In the lab, MgCs2Cl4 (Pnma) shows a volume of 34.72 Å³/atom (diffraction). HSE06 gives MgCs2Cl4 in I4/mmm a volume of 31.9 Å³ per atom.
In the lab, ZnMn (Pm-3m) shows a volume of 14.47 Å³/atom (diffraction). PBEsol predicts that ZnMn in Pm-3m has a volume of 12.7 Å³ per atom.
r2SCAN+rVV10 predicts that ordered Hf1.5Zr0.5Ni3 in Cm has a volume of 14.8 Å³ per atom.
PET-OMAD-S (machine-learned potential) gives Al5AuIrLa in Imm2 a volume of 18.5 Å³ per atom.
r²SCAN predicts that YNi4GaAl2 in R-3m has a volume of 14.3 Å³ per atom.
SevenNet-l3i5 (machine-learned potential) predicts that AlSc3Te6 in R-3 has a volume of 29.2 Å³ per atom.
r²SCAN gives Pd2NpSi2 in I4/mmm (remark: not the ground state) a volume of 17.3 Å³ per atom.
HSE06 predicts that Cd3Zn2Se2Te3 in Imm2 has a volume of 30.1 Å³ per atom.